First-principles data

r2SCAN predicts that ScFeGe in P4/nmm has a largest sphere-integrated spin magnetic moment of 2.87 μ_B. Measurements on ScFeGe (P-62m) find an ordered moment of 0.53 μB (for Fe, at 4 K, by neutron diffraction, on a single crystal).

r2SCAN+U+rVV10 predicts that Rb3Cd2NiCl9 in P-3m1 has a largest sphere-integrated spin magnetic moment of 1.68 μ_B.

r2SCAN gives V3SnN in Cmcm a largest sphere-integrated spin magnetic moment of 1.01 μ_B.

r2SCAN predicts that UWB4 in Cmmm has a largest sphere-integrated spin magnetic moment of 1.58 μ_B.

r2SCAN+U predicts that BiFe(BO3)2 in R-3 has a largest sphere-integrated spin magnetic moment of 4.07 μ_B.

r2SCAN+rVV10 predicts that MnSb4 in C2/m has a largest sphere-integrated spin magnetic moment of 3.82 μ_B.

r2SCAN gives MnPd2Cu3 in Fddd a largest sphere-integrated spin magnetic moment of 4.03 μ_B.

r2SCAN gives Tl2MnAs2S5 in Cmce a largest sphere-integrated spin magnetic moment of 4.33 μ_B and a ΔE (lowest non-altermagnetic order minus lowest altermagnetic order) of -0.2 meV per magnetic atom.

r2SCAN gives Zr2V3Pt in P63/mmc a largest sphere-integrated spin magnetic moment of 0.77 μ_B.

r2SCAN gives Ba2Mn2OSe2F2 in I4/mmm a largest sphere-integrated spin magnetic moment of 4.02 μ_B and a ΔE (lowest non-altermagnetic order minus lowest altermagnetic order) of -0.3 meV per magnetic atom.

r2SCAN predicts that La4MnZn in C2/m has a largest sphere-integrated spin magnetic moment of 4.01 μ_B.

r2SCAN gives Ni3CrSe4 in P-43m a largest sphere-integrated spin magnetic moment of 1.54 μ_B.

r2SCAN gives V5Mo4Cr2 in P-1 a largest sphere-integrated spin magnetic moment of 1.90 μ_B.

r2SCAN+rVV10 gives Tl3Re2OBr10 in I4/mmm a largest sphere-integrated spin magnetic moment of 0.98 μ_B.

r2SCAN gives Sc3MnAl3Ge2 in P-62m a largest sphere-integrated spin magnetic moment of 2.88 μ_B.

r2SCAN+rVV10 gives C14H16CuN2O6 in P21/c a largest sphere-integrated spin magnetic moment of 0.67 μ_B, an avg. spin splitting (VBM − 1 eV to VBM) of 0.002 eV and an average spin splitting within 1 eV above the conduction band minimum of 0.00 eV.

r2SCAN gives Zr5Co2In4 in Pbam a largest sphere-integrated spin magnetic moment of 1.17 μ_B, an avg. spin splitting (VBM − 1 eV to VBM) of 0.021 eV, an average spin splitting within 1 eV above the conduction band minimum of 0.021 eV and a ΔE (lowest non-altermagnetic order minus lowest altermagnetic order) of -0.5 meV per magnetic atom.

r2SCAN predicts that NbVRh2 in P4/mmm has a largest sphere-integrated spin magnetic moment of 1.01 μ_B.

r2SCAN predicts that Fe3RuIr12 in P4/mmm has a largest sphere-integrated spin magnetic moment of 3.26 μ_B.

r2SCAN gives LaFeC2 in Cc a largest sphere-integrated spin magnetic moment of 1.72 μ_B, an avg. spin splitting (VBM − 1 eV to VBM) of 0.177 eV, an average spin splitting within 1 eV above the conduction band minimum of 0.21 eV, a largest transport spin polarization of 30 % and a ΔE (lowest non-altermagnetic order minus lowest altermagnetic order) of 4.3 meV per magnetic atom.

r2SCAN+U predicts that CaSc2MoO6 in P1 has a largest sphere-integrated spin magnetic moment of 1.10 μ_B.

r2SCAN predicts that Ti2Fe2IrPtGa2 in P-4m2 has a largest sphere-integrated spin magnetic moment of 2.15 μ_B.

r2SCAN+U predicts that SrVO3 in P-1 has a largest sphere-integrated spin magnetic moment of 0.68 μ_B.

r2SCAN predicts that La2MnCo3 in Cmcm has a largest sphere-integrated spin magnetic moment of 3.46 μ_B and a ΔE (lowest non-altermagnetic order minus lowest altermagnetic order) of -28 meV per magnetic atom.

r2SCAN gives TaCoRh in P63/mmc a largest sphere-integrated spin magnetic moment of 0.92 μ_B.

r2SCAN+U+rVV10 gives InCrF3 in C2/m a largest sphere-integrated spin magnetic moment of 3.17 μ_B.

r2SCAN predicts that Sr2MnPt4Ga3 in P-4m2 has a largest sphere-integrated spin magnetic moment of 4.03 μ_B.

r2SCAN gives TaVIr2 in P4/mmm a largest sphere-integrated spin magnetic moment of 0.83 μ_B.

r2SCAN+rVV10 gives NiV2S5 in Cmcm a largest sphere-integrated spin magnetic moment of 0.21 μ_B and a ΔE (lowest non-altermagnetic order minus lowest altermagnetic order) of -0.2 meV per magnetic atom.

r2SCAN+rVV10 predicts that BaMgMnTe3 in Cmcm has a largest sphere-integrated spin magnetic moment of 4.25 μ_B.

r2SCAN gives YSc2Hf in R3m a largest sphere-integrated spin magnetic moment of 0.43 μ_B.

r2SCAN predicts that Mn8Co2C in Pmmm has a largest sphere-integrated spin magnetic moment of 3.58 μ_B and a ΔE (lowest non-altermagnetic order minus lowest altermagnetic order) of -132 meV per magnetic atom.